Calculated properties

Q: What does PET-OMAD-S (machine-learned potential) give for AlBN2 (space group P3m1)?
A: The volume is 8.2 Å³/atom.

Task: estimate the DFT-PBE result for Hf1 N3 Nb1 Zr1 (space group #156).
Answer: volume 11.6 Å³/atom

Task: estimate the PET-OMat-S (machine-learned potential) result for Br1 Cs2 I1 (space group #51) (4:4 superlattice).
Answer: volume 46.9 Å³/atom

Task: estimate the Stillinger-Weber (force field) result for Hg1 S1 Se1 Zn1 (space group #156) (3:3 superlattice).
Answer: volume 23.7 Å³/atom

Q: What does DFT-r2SCAN give for Au1 Cu2 (space group #164)?
A: The volume is 13.9 Å³/atom.

Task: estimate the PET-OMat-S (machine-learned potential) result for Co1 Ni2 Pd1 Pt1 (space group #6) (1:1 superlattice).
Answer: volume 12.9 Å³/atom

Task: estimate the DFT-PBE result for Ni2GeAl (space group P4/mmm).
Answer: volume 12.4 Å³/atom

Task: estimate the DFT-PBEsol result for Ag2 La1 (space group #191).
Answer: volume 23.3 Å³/atom

Q: What does PBE+D3(BJ) give for Hf1 S2 Te2 Zr1 (space group #6)?
A: The volume is 25.2 Å³/atom.

Task: estimate the PET-OMat-S (machine-learned potential) result for C6 Hf1 Nb2 Ta2 Ti1 (space group #156) (2:2 superlattice).
Answer: volume 11.3 Å³/atom

Task: estimate the DFT-PBE result for Ag2 Bi1 Li4 Sb1 (space group #115) (2:2 superlattice).
Answer: volume 19.2 Å³/atom

Q: What does MACE-MPA-0 (machine-learned potential) give for ScInGa2O6 (space group P-3m1) (1 + 1 superlattice)?
A: The volume is 11.7 Å³/atom.

Task: estimate the DFT-PBE result for rubidium tin tribromide (space group #221).
Answer: volume 40.1 Å³/atom

Q: What does SevenNet-0 (machine-learned potential) give for Cr1 Mo1 N2 (space group #156) (2:2 superlattice)?
A: The volume is 9.7 Å³/atom.

Q: What does SevenNet-l3i5+D3(BJ) (machine-learned potential) give for In2AlGaO6 (space group P-3m1) (2 + 2 superlattice)?
A: The volume is 11.4 Å³/atom.

Task: estimate the PET-OMat-S (machine-learned potential) result for C1 Hf2 N1 (space group #129) (4:4 superlattice).
Answer: volume 12.1 Å³/atom

Q: What does PET-OMat-S (machine-learned potential) give for Mg2Cu2SnSb (space group Pmn21) (2 + 2 superlattice)?
A: The volume is 20.1 Å³/atom.

Q: What does SevenNet-0 (machine-learned potential) give for Al1 As2 B4 In1 P4 (space group #115) (1:1 superlattice)?
A: The volume is 15.6 Å³/atom.

Task: estimate the WC result for Ag1 Al1 (space group #51) (3:3 superlattice).
Answer: volume 16.5 Å³/atom
When Ag1 Al1 (R-3m) is measured, the volume is 17.18 Å³/atom (diffraction).

Q: What does DFT-r2SCAN give for Ni2 Pd1 Pt1 Zn4 (space group #47) (1:1 superlattice)?
A: The volume is 12.8 Å³/atom.

Task: estimate the PET-OMAD-S (machine-learned potential) result for B1 aluminium phosphide.
Answer: volume 15.9 Å³/atom

Q: What does DFT-r2SCAN give for Br1 Cl1 Li6 O2 (space group #123) (1:1 superlattice)?
A: The volume is 11.8 Å³/atom.

Q: What does DFT-PBEsol give for LaYCF (space group R-3m) (2 + 2 superlattice)?
A: The volume is 17.3 Å³/atom.

Q: What does MACE-MPA-0 (machine-learned potential) give for C4 Cd1 Hg1 In2 Sc2 (space group #115) (1:1 superlattice)?
A: The volume is 17.6 Å³/atom.